Lattice constant c, by material and method

La2IrIn8 (P4/mmm): calculated: DFT-r2SCAN 12.43 Å | experiment: 12.312 Å (293 K, diffraction); 12.36 Å (powder X-ray diffraction of In-flux-grown crystals)
La3HfBi5 (P63/mcm): calculated: DFT-r2SCAN 6.57 Å | experiment: 6.509 Å (293 K, diffraction); 6.509 Å (293 K, X-ray powder diffraction)
CeIr3B2 (P6/mmm): calculated: DFT-PBEsol 3.115 Å | experiment: 3.066 Å (diffraction)
Eu2ZnGe2OS6 (P-421m): calculated: DFT-HSE06 6.195 Å; DFT-PBE 6.17 Å; DFT-r2SCAN 6.143 Å; DFT (LDA) 5.961 Å; DFT-PBEsol 6.037 Å | experiment: 6.159 Å (powder XRD)
DyFe3B4O12 (R32): calculated: PBE+U 7.655 Å | experiment: 7.559 Å (293 K, diffraction structure refinement in R32)
Cd4OF6 (P42/nmc): calculated: DFT-HSE06 5.443 Å; DFT-r2SCAN 5.417 Å | experiment: 5.406 Å (293 K, diffraction)
gray Se: calculated: DFT (LDA) 5.121 Å; DFT-PBE 5.048 Å; DFT-PBEsol 5.127 Å; PBE0 4.876 Å; DFT-HSE06 4.885 Å | experiment: 4.959 Å (gray, hexagonal); 4.95 Å (gray (hexagonal)); 4.959 Å (grey, hexagonal (A8), 293 K)
TmCo2B2C (I4/mmm): calculated: DFT-PBEsol 10.29 Å | experiment: 10.647 Å (polycrystal, 295 K, powder X-ray diffraction)
α-Ge3N4: calculated: DFT-PBE 6.004 Å; DFT (LDA) 5.908 Å; DFT-HSE06 5.935 Å; DFT-PBEsol 5.951 Å; DFT-r2SCAN 5.945 Å | experiment: 5.941 Å (α); 5.93 Å (α)
NdAlH6 (R-3m): calculated: DFT-PBEsol 6.067 Å | experiment: 6.174 Å (powder, diffraction refinement)
Tb3Mn2C6 (P63/m): calculated: DFT-PBE 4.994 Å | experiment: 5.005 Å (single crystal, single-crystal X-ray diffraction)
BaTiF6 (R-3m): calculated: DFT-r2SCAN 7.223 Å; DFT-HSE06 7.285 Å | experiment: 7.252 Å (BaSiF6 type)
YIr4B4 (P42/n): calculated: DFT-r2SCAN 3.962 Å | experiment: 3.98 Å (NdCo4B4 type, X-ray diffraction)
SrAgSeF (P4/nmm): calculated: DFT-PBE 9.366 Å | experiment: 9.255 Å
U2N2Te (I4/mmm): calculated: DFT-PBEsol 12.37 Å | experiment: 12.58 Å (diffraction)
BaZnBO3F (P-6): calculated: DFT-r2SCAN 4.294 Å; DFT-PBE 4.355 Å | experiment: 4.28 Å (diffraction)